| Compound | Space group | Case | Method | Remark | Result | experiment |
|---|---|---|---|---|---|---|
| ordered Mg0.5Zn0.5Te | R3m | - | DFT-PBEsol | - | formation energy -0.59 eV/atom | - |
| MgCoO2 (magnesium cobalt oxide) | P3m1 | - | vdW-DF2 | not the ground state | net magnetic moment 0.74 μB/atom | - |
| vanadia | I4/mmm | pressurized to 5 GPa | SevenNet-l3i5 (machine-learned potential) | - | volume 15.5 Å³/atom | V2O5 (Pmmn) at ambient pressure: volume 12.65 Å³/atom (diffraction) |
| BaMnSb2 (barium manganese antimonide) | I4/mmm | +2.4% (001) biaxial strain | DFT-PBE | not the ground state | volume 31.3 Å³/atom | unstrained BaMnSb2 (I4/mmm): volume 31.22 Å³/atom (diffraction) |
| LaPbAlTiO6 | F-43m | +2% axial strain in the [001] direction | HSEsol | - | theoretical band gap 3.71 eV | - |
| InBAl2As4 | Pm | -2.4% uniaxial strain along [100], other dimensions held | SevenNet-0 (machine-learned potential) | - | energy relative to the unstrained cell 4.259 meV/atom; uniaxial stress, positive in tension -2.543 GPa | - |
| intermetallic IrRhCu6 | P-6m2 | - | PET-OMAD-S (machine-learned potential) | - | lowest optical phonon at the zone centre (negative if imaginary) 64.04 cm⁻¹ | - |
| In3GaS4 | - | sheet, -0.5% biaxial strain in its plane | DFT-PBEsol | doubtful | shortest distance from Ga to its first shell of neighbours 2.348 Å | - |
| Sc3CoBC3 | Cm | - | DFT-PBEsol | doubtful: it includes the strain energy of another functional's geometry | formation energy -0.50 eV/atom | - |
| ordered Sn0.25Ge0.5Si0.25 | Cm | +3% axial strain in the [100] direction | PET-OMat-S (machine-learned potential) | - | volume 26.3 Å³/atom | - |
| ordered In0.5Ga0.5N | R-3m | - | r²SCAN+D3(BJ)-ATM+SOC | doubtful: it includes the strain energy of another functional's geometry | formation energy -0.03 eV/atom | - |
| Sn5Ge4C | R3m | - | GFN1-xTB (tight binding) | without LO-TO splitting | highest zone-center phonon frequency 512 cm-1 | - |
| YFe2B2 (yttrium iron boride) | I4/mmm | (100)-plane biaxial strain: -4.5%, cell clamped out of plane | DFT-PBE | - | density of states within about 0.2 eV of the Fermi level 0.755 states/eV per atom; spin polarisation near the Fermi level -40.02 %; largest spin moment on one atom 0.798 μB; energy relative to the unstrained cell 49.80 meV/atom; mean in-plane stress, positive in tension -14.88 GPa | - |
| intermetallic PdAuCu2Sn2 | Cmcm | - | DFT-PBE | - | energy relative to the I4mm order 3.684 meV/atom | - |
| HfTi3Si3Ge | Pm | +1.2% biaxial strain in the (010) plane | DFT-PBE | - | volume 16.1 Å³/atom | - |
| GeAsSe | - | nanosheet, uniaxial strain of +1% in the sheet plane, transverse to the shortest primitive vector | HSE06@PBE | - | theoretical smallest direct gap 2.528 eV | - |
| ordered Sn0.5Ge0.5Se0.5Te0.5 | R3m | +3% axial strain in the [0001] direction | DFT-PBE | - | lowest optical phonon at the zone centre (negative if imaginary) 51.90 cm⁻¹ | - |
| lithium aluminum ditelluride | R-3m | - | HSE06@PBE | - | theoretical smallest direct gap 1.229 eV | - |
| intermetallic Ag3Cu3Sn2 | R3m | - | DFT-PBE | - | formation energy 0.09 eV/atom | - |
| Al3AsSb2 | P3m1 | shear strain of +4.5% between the [0001] and [1-100] directions | DFT-PBEsol | - | energy relative to the unstrained cell 4.866 meV/atom; shear stress 1.292 GPa | - |
| GaAlSe3 (gallium aluminum selenide) | Cm | - | PBE+D3 | - | hole mass (harmonic mean over directions) 0.742 m_e | - |
| Zn3InScO6 (zinc indium scandium oxide) | R3m | - | mBJ | - | mean electron effective mass 0.39 m_e | - |
| Nb2CSi | R-3m | pressurized to 5 GPa | DFT-PBE | - | density of states within about 0.2 eV of the Fermi level 0.669 states/eV per atom; mean Fermi velocity 4.709 10⁵ m/s | - |
| SnTiS2Se2 | P3m1 | - | DFT (LDA) | - | density of states at the Fermi level 0.630 states/eV per atom | - |
| Li2H2SeO5 | P21 | -2.4% uniaxial strain along [001], other dimensions held | DFT-PBE | - | theoretical band gap 4.16 eV | - |
| Na2YAuBr6 | Fm-3m | - | DFT-HSE06 | - | theoretical band gap 2.88 eV | - |
| NbSn3Te8 (niobium tin telluride) | P-6m2 | - | DFT (LDA) | - | density of states within about 0.4 eV of the Fermi level 0.637 states/eV per atom | - |
| Zr2TiN | P63/mmc | - | DFT-r2SCAN | doubtful: it includes the strain energy of another functional's geometry | formation energy -0.94 eV/atom | - |
| rock-salt potassium fluoride | - | - | HSE06@PBE | - | theoretical band gap 8.06 eV | band gap 10.8 eV |
| Ca2H3PO6 | P-62m | - | MACE-MPA-0 (machine-learned potential) | - | volume 11.2 Å³/atom | - |
| VNbO4 (vanadium niobium oxide) | P-421m | -0.8% (110) biaxial strain | DFT-PBEsol | - | net magnetic moment 0.33 μB/atom | - |
| Mg3As2 | Pn-3m | +2.4% biaxial strain in the (001) plane | DFT-PBEsol | without LO-TO splitting | highest zone-center phonon frequency 356 cm-1 | - |